Computed values

We ran SevenNet-l3i5 (machine-learned potential) on In2TeSSe (Cc) and found that its bulk modulus B0 is 14 GPa.
As measured, InAs (wurtzite, P63mc) has a band gap of 0.44 eV (nanostructure, 300 K, polarized photocurrent spectroscopy). We ran hybrid DFT (HSE06) on wurtzite InAs (#186) and found that its calculated direct gap Eg,dir is 0.438 eV.
Measurements on GaP (P63mc) find a band gap of 2.19 eV (nanostructure, film, 10 K, photoluminescence excitation). We ran MS2 on wurtzite GaP and found that its calculated electronic band gap is 1.86 eV.
We ran TPSS on Ir₄As₄TeSe₃ (#146) and found that its direction-averaged hole mass mh (harmonic mean) is 0.453 mₑ.
When Ba₂SrSO₆ (#225) (at 4.5 GPa) is calculated with DFT (r2SCAN), the calculated electronic band gap is 4.61 eV.
When CoSnSi (#216) (on the lattice of CoAlSi) is calculated with N12, the total magnetic moment per atom is 0.00 μB/atom.
When Mg2TaCu (I4/mmm) is calculated with hybrid DFT (HSE06), the E_form is 0.32 eV/atom.
We ran PET-MAD-S 1.6 (machine-learned potential) on Zr₂CSi (#26) and found that its bulk modulus B0 is 172 GPa.
When Mo₂TiS₅Se (#8) is calculated with r²SCAN+rVV10, the ⟨dNN⟩ (Mo site, 6-fold coordination) is 2.456 Å.
When AgIn₂Sn (#99) is calculated with WC, the density of states N(E) averaged over approximately EF ± 0.2 eV is 0.407 states/eV per atom.
When BaSrLa₄Cd₂O₁₀ (#97) is calculated with hybrid DFT (HSE06), the calculated direct gap Eg,dir is 4.367 eV.
When AlIn₂Se₂P₂ (#12) is calculated with AM05 (remark: doubtful: it includes the strain energy of another functional's geometry), the E_form is -0.18 eV/atom.
When BiSb3Te6 (Pm) is calculated with PET-OMAD-S+D3(BJ) (machine-learned potential), the mean atomic volume is 30.1 Å³ per atom.
When BaTa₂O₆ (#55) is calculated with DFT (PBEsol), the E_form is -3.08 eV/atom.
When Ba₂HgIn (#225) is calculated with DFT (r2SCAN), the density of states N(E) averaged over approximately EF ± 0.2 eV is 0.822 states/eV per atom and the average electron speed at the Fermi level is 4.529 10⁵ m/s.
When BaIr₂O₆ (#162) is calculated with MS-B86bl, the density of states N(E) averaged over approximately EF ± 0.2 eV is 0.494 states/eV per atom.
When Sr₂PdPtSn₆ (#38) is calculated with rMS-RPBEl, the density of states N(E) averaged over approximately EF ± 0.4 eV is 0.343 states/eV per atom.
We ran SevenNet-0 (machine-learned potential) on Sr₂AlBiO₆ (#87) and found that its mean atomic volume is 13.1 Å³ per atom.
When MnCuGa (P63/mmc) (+0.8% biaxial strain in the (11-20) plane) is calculated with HSEsol, the density of states N(E) averaged over approximately EF ± 0.2 eV is 0.318 states/eV per atom, the spin polarization P close to the Fermi level is -37.76 % and the highest spin moment of any atom is 4.165 Bohr magnetons.
We ran DFT (r2SCAN) on In₈Bi₇P (#216) (remark: doubtful; metallic, and in good metals electrons carry most of the heat; the lattice part leaves out scattering by electrons, so may be too high) and found that its lattice thermal conductivity at 300 K, averaged over x, y and z is 3.038 W/(m K) and its lattice thermal conductivity (κxx + κyy + κzz)/3 at 300 K with one isotope per element is 3.039 W/(m K).
When Co2HfSi2 (I4/mmm) (+1.5% biaxial strain in the (100) plane) is calculated with DFT (PBEsol), the density of states N(E) averaged over approximately EF ± 0.2 eV is 0.496 states/eV per atom, the E_strain is 6.256 meV atom⁻¹ and the mean in-plane stress σ∥ (positive = tensile) is 5.131 GPa.
We ran DFT (r2SCAN) on Sc₂Al₃Ge (#166) and found that its density of states N(E) averaged over approximately EF ± 0.2 eV is 0.334 states/eV per atom, its Drude plasma energy ħω_p averaged over directions is 3.102 eV, its c-axis unscreened plasma energy is 2.938 eV, its direction-averaged ρλ is 24.43 10⁻¹⁶ Ω m², its (ρλ)_ab is 23.64 10⁻¹⁶ Ω m² and its ρ × λ parallel to the c axis is 26.18 10⁻¹⁶ Ω m².
When LiZnSH (#166) is calculated with MS0, the conduction-band effective mass is 0.81 mₑ.
We ran HLE17 on CdHg₄SSe₄ (#44) and found that its calculated electronic band gap is 0.22 eV.